{"formula": "Y3BiAl2O9", "sg": "P21/c, monoclinic", "xc": "r2SCAN", "mean atomic volume [Å³ per atom]": 14}
{"formula": "BaMg6Si2As2", "sg": "R-3m", "xc": "r2SCAN", "mean atomic volume [Å³ per atom]": 24}
{"formula": "CsCl-type LaIn", "sg": "Pm-3m, cubic", "xc": "r2SCAN+rVV10", "mean atomic volume [Å³ per atom]": 30}
{"formula": "MgIn2GeAsP3", "sg": "Cm, monoclinic", "xc": "HSE06", "mean atomic volume [Å³ per atom]": 24}
{"formula": "WO3", "sg": "P6, hexagonal", "xc": "r2SCAN", "mean atomic volume [Å³ per atom]": 14, "measured": "WO3 (P21/c): volume = 13.22 Å³/atom (diffraction)"}
{"formula": "GeSbSe", "sg": "P-3m1, trigonal", "xc": "r2SCAN+rVV10", "mean atomic volume [Å³ per atom]": 28}
{"formula": "MnPtO4", "sg": "P2/m, monoclinic", "xc": "r2SCAN+U", "mean atomic volume [Å³ per atom]": 10}
{"formula": "Cs3MoO4", "sg": "P-1, triclinic", "xc": "r2SCAN+U", "mean atomic volume [Å³ per atom]": 23}
{"formula": "Li3In7", "sg": "P63mc, hexagonal", "xc": "r2SCAN", "mean atomic volume [Å³ per atom]": 23}
{"formula": "MgZn3Si3As6S", "sg": "R3", "xc": "r2SCANh", "mean atomic volume [Å³ per atom]": 22}
{"formula": "chalcopyrite ZnGeAs2", "xc": "r2SCAN", "mean atomic volume [Å³ per atom]": 23, "measured": "volume = 22.40 Å³/atom (diffraction)"}
{"formula": "BaCaZn2O4", "sg": "P21/c, monoclinic", "xc": "r2SCAN", "mean atomic volume [Å³ per atom]": 14}
{"formula": "InGa2N3", "sg": "Pna21, orthorhombic", "xc": "r2SCAN+rVV10", "mean atomic volume [Å³ per atom]": 13}
{"formula": "Na2MgSc4Si8O24", "sg": "C2/m, monoclinic", "xc": "r2SCAN", "mean atomic volume [Å³ per atom]": 12}
{"formula": "ω-Zr", "xc": "r2SCAN+D4", "mean atomic volume [Å³ per atom]": 23, "measured": "Zr (Im-3m): volume = 23.72 Å³/atom (diffraction)"}
{"formula": "Cd4TeS3", "sg": "P-4m2", "xc": "r2SCAN", "mean atomic volume [Å³ per atom]": 28}